Computed values

Formula; Space group; Case; Functional; Mean atomic volume [Å3/atom]; experiment
La5OsS3Cl; Cm, no. 8; NM calculation; r²SCAN; 26.6; -
Ta2GeN; P63/mmc, no. 194; -; r²SCAN; 13.9; -
UO3; P6/mmm; -; r2SCAN+U; 13.6; UO3 (Pm-3m): volume = 17.82 Å³/atom (diffraction)
ordered Rb0.5Na0.5MnN2; R3, no. 146; -; r²SCAN; 14.8; -
CsF; F-43m; -; GGA-PBE; 36.8; CsF (Fm-3m): volume = 27.11 Å³/atom (diffraction)
KScS2; R-3m, no. 166; -; r²SCAN; 23.0; volume = 22.76 Å³/atom (292 K, diffraction)
KSbB2O6; Cc, no. 9; -; GGA-PBE; 13.0; volume = 12.15 Å³/atom (293 K, diffraction)
Rb2ZnSiO4; I-4, no. 82; -; r2SCANh; 15.4; -
TiO(SO4); Pnma, no. 62; -; HSE; 13.7; volume = 12.95 Å³/atom (298 K, diffraction)
Rb6V11O28; Pm, no. 6; -; r2SCAN+U; 15.1; -
KLiCd2BiSb; Amm2; -; r²SCAN; 30.0; -
KLiBi2Te4; R-3m; -; HSE; 33.1; -